Simulation summary

According to r²SCAN, tetragonal ScPt₇ [I4/mmm] has a net moment of 0.0 μB/atom.

According to r²SCAN, triclinic Al₃CrVSiO₁₂ [P1̄] has a bulk modulus of 114 GPa.

According to G0W0@r²SCAN (with r²SCAN's spin-orbit coupling added), tetragonal ZnBeTe₂ [I4̄2d] has a computed least direct gap by G0W0 with spin-orbit coupling of 2.94 eV and a computed excess of the least direct gap over the band gap by G0W0 with spin-orbit coupling of 0.05 eV.

According to GGA-PBEsol, the hydrogen interstitial (Hᵢ) in tetragonal Hf₂In₄Sn [P4/mbm] has a binding energy of one added H atom of -0.10 eV, a volume that one added H atom takes up of 3.9 Å³ and a change of the cell's net moment with one H atom added of 0.00 μB.

According to r²SCAN, rhombohedral YScN₂ [R3̄m] has a bulk modulus of 187 GPa.

At the HSE06 level, hexagonal CaAlSbTe [P6₃mc] shows a computed band gap of 1.6 eV.

According to r²SCAN+rVV10, Cd2SnGeN4 [Pc] has an energy of formation of 0.0 eV/atom.

According to HSE06, Ba3(AsO4)2 [R-3m] has a net moment of 0.0 μB/atom.

At the r²SCAN level, Th3Pt5 [P-62m] shows a bulk modulus of 151 GPa.

According to r²SCAN, orthorhombic InSnI₃ [Pnma] has a volume of 41 Å³/atom.

According to GGA-PBEsol, NaAuIn2S4 [I-42m] has a net moment of 0.0 μB/atom.

At the r²SCAN level, triclinic AlAsO₄ [P1̄] shows an energy of formation of -2.2 eV/atom. In experiments on AlAsO4 (P3121), the formation enthalpy is -1431.1 kJ/mol (298.15 K).

According to r²SCAN, triclinic NaMoSeS [P1̄] has a computed band gap of 0.8 eV.

According to r²SCAN, the (1 1 2) face of tetragonal ordered Sn₀.₂₅Ge₀.₇₅ [P4̄m2] has a surface energy of 0.9 J/m2.

According to r²SCAN, monoclinic Ir₂Ge₅ [C2/c] has a shear modulus of 65 GPa and a Young's modulus of 171 GPa.

According to HSE06, anatase-type SnO₂ has a volume of 14 Å³/atom. Measurements on SnO2 (P42/mnm) find a volume of 11.91 Å³/atom (diffraction).